Task: estimate the r2SCAN result for KLiZnO2 in C2/m (+3.6% uniaxial strain along [001], other dimensions held).
Answer: mean distance to the nearest neighbour 2.134 Å, shortest distance from O to its first shell of neighbours 1.934 Å and longest distance from O to its first shell of neighbours 2.122 Å

Q: What does rev-vdW-DF2 give for OsSb6O12 in R-3?
A: The density of states within about 0.4 eV of the Fermi level is 0.318 states/eV per atom.

Q: What does rev-vdW-DF2 give for H$_4$Hg$_2$P$_2$BrCl in No. 25?
A: The calculated band gap is 2.4 eV.

Q: What does r2SCAN give for AlCo$_3$Mo$_2$ in No. 194?
A: The density of states within about 0.4 eV of the Fermi level is 1.230 states/eV per atom and the energy relative to the Cmmm structure is -51.98 meV/atom.

Q: What does LAK give for Cs2RuF6 in Fm-3m?
A: The net magnetic moment is 0.2 μB/atom.

Task: estimate the r2SCAN+D3(BJ) result for AgSb$_2$S$_4$ in No. 166 (remark: doubtful: the reference from which the result counts may be unsound).
Answer: formation energy -0.3 eV/atom

Q: What does rev-vdW-DF2 give for orthorhombic SiS$_2$ (uniaxially strained by +1% along [001]) (remark: doubtful: it relaxed to a cell whose proportions differ from the given one's by over 8%)?
A: The calculated smallest direct gap is 2.843 eV.

Q: What does r2SCAN give for AlCdCsP$_2$ in No. 12?
A: The formation energy is -0.5 eV/atom.

Q: What does MACE-MPA-0 (machine-learned potential) give for AgRu$_4$Ir in No. 156?
A: The volume is 14 Å³/atom.

Q: What does PBEsol give for PtCo$_5$Mn$_2$ in No. 99 (+3% equibiaxial strain in (110))?
A: The volume is 12 Å³/atom.

Q: What does PBEsol give for NiFe$_2$B$_2$ in No. 127?
A: The elastic constant C44 is 202.4 GPa, the Poisson's ratio (Hill average) is 0.285, the longitudinal speed of sound in a polycrystal is 7.411 km/s, the transverse speed of sound in a polycrystal is 4.066 km/s and the elastic Debye temperature is 667.8 K.

Task: estimate the r2SCAN-L result for AlIn$_2$VO$_6$ in No. 146.
Answer: largest spin moment on one atom 1.815 μB

Task: estimate the LDA+U result for MnGeS$_3$ in No. 63.
Answer: density of states within about 0.2 eV of the Fermi level 0.443 states/eV per atom, spin polarisation near the Fermi level 44.30 % and largest spin moment on one atom 4.027 μB

Q: What does PBEsol give for V$_5$MgO$_{12}$ in No. 5?
A: The volume is 13 Å³/atom.

Task: estimate the PBEsol result for MoFeSe$_4$ in No. 13.
Answer: lowest optical phonon at the zone centre (negative if imaginary) 103.8 cm⁻¹

Q: What does PBEsol give for Zn$_3$HgS$_4$ in No. 156 (+2% (0001) biaxial strain, out-of-plane dimension fixed) (remark: doubtful)?
A: The static dielectric constant is 12.

Task: estimate the PBEsol result for Cs3O4Ta in I-42m.
Answer: mean electron effective mass 0.47 m_e

Q: What does r2SCAN give for Al$_4$Ga$_2$N$_5$As in No. 8?
A: The density is 4.432 g/cm³, the mean distance to the nearest neighbour is 1.955 Å, the lattice constant a is 10.85 Å, the lattice constant b is 3.270 Å, the lattice constant c is 9.108 Å and the β of the conventional cell is 114.5 °.

Q: What does BLYP give for Cd$_3$SbI$_3$ in No. 6?
A: The elastic Debye temperature is 102.5 K.

Task: estimate the PBEsol result for Pt$_6$CrNb in No. 123.
Answer: density of states within about 0.2 eV of the Fermi level 0.798 states/eV per atom, spin polarisation near the Fermi level 63.03 %, largest spin moment on one atom 3.126 μB, magnetocrystalline anisotropy per volume (positive for an easy axis) 1.749 MJ/m³ and orbital moment of the most magnetic element 0.116 μB

Q: What does r2SCAN give for Ti$_2$NbZr$_3$Ge$_4$ in No. 38 (+1.6% equibiaxial strain in (100))?
A: The longest distance from Nb to its first shell of neighbours is 2.779 Å and the strain normal to the (100) plane is -1.418 %.

Task: estimate the PET-OMat-S (machine-learned potential) result for Pb$_3$Sn$_3$S$_2$Te$_4$ in No. 6.
Answer: volume 32 Å³/atom

Task: estimate the PBEsol result for Al$_3$Np in No. 221 (uniaxially strained by +3% along [110]) (remark: not the ground state).
Answer: density of states within about 0.2 eV of the Fermi level 1.891 states/eV per atom, mean Fermi velocity 1.242 10⁵ m/s, spin polarisation near the Fermi level 71.92 %, largest spin moment on one atom 3.328 μB, energy relative to the unstrained cell 7.327 meV/atom and uniaxial stress, positive in tension 3.888 GPa
Experiment gives unstrained Al3Np (Pm-3m) an ordered moment of 1.3 μB (polycrystal, for Np, neutron diffraction and 237Np Mössbauer spectroscopy).

Task: estimate the r2SCAN result for La$_2$RbCsO$_4$ in No. 187 (uniaxially strained by -3% along [1$\bar{1}$00]).
Answer: volume 20 Å³/atom